{"compound": "HfSnSiGeO8", "space_group": "No. 119", "method": "PBEsol", "V/N [Å³/atom]": 11.1}
{"compound": "rock-salt InN", "space_group": "No. 225", "method": "GFN1-xTB (tight binding)", "V/N [Å³/atom]": 14.4, "measured": "InN (P63mc): volume = 15.39 Å³/atom (diffraction)"}